Calculated properties

Calculations on MoCu5 (R-3c) with r²SCAN yield a heat of formation of 0.31 eV per atom.
Calculations on WMoN2 (P3m1) (-2% biaxial strain in the (0001) plane) with PBE yield a volume per atom of 9.9 A^3/atom.
With HSE06@PBE, we obtain for Sr2InTaO6 (I4/m) (on the lattice of Sr2GaTaO6) a calculated minimum direct band gap of 6.695 eV. As measured, unstrained Sr2InTaO6 (P21/c) has a band gap of 3.84 eV (powder, diffuse reflectance).
With PBEsol, we obtain for GaTaCGe (P3m1) (at 1.5 GPa) an a-axis lattice constant of 3.146 Å, a crystallographic density Dx of 8.764 g/cm3 and an average nearest-neighbor distance ⟨dNN⟩ of 2.171 Å.
Calculations on PtCoO2 delafossite with PBE (remark: doubtful: it includes the strain energy of another functional's geometry) yield a heat of formation of -0.83 eV per atom.
Calculations on Co3NiSi8 (I4/mmm) ((001) biaxial strain, ε = -1%) with PET-OMat-S (machine-learned potential) yield a volume per atom of 12.8 A^3/atom.
Calculations on LaNiGa2 (Cmmm) (at 9 GPa) with PET-OMAD-S (machine-learned potential) yield a volume per atom of 17.5 A^3/atom.
Calculations on Cu3Co2Ni (P-3m1) with PBEsol yield a volume per atom of 10.9 A^3/atom.